TmPd2Si2 (I4/mmm): theory against experiment

Lattice constant c. Calculations give 9.912 Å with PBEsol. In the lab it is 9.882 Å.

Lattice constant a. Calculations give 4.095 Å with PBEsol. Measurements give 4.098 Å.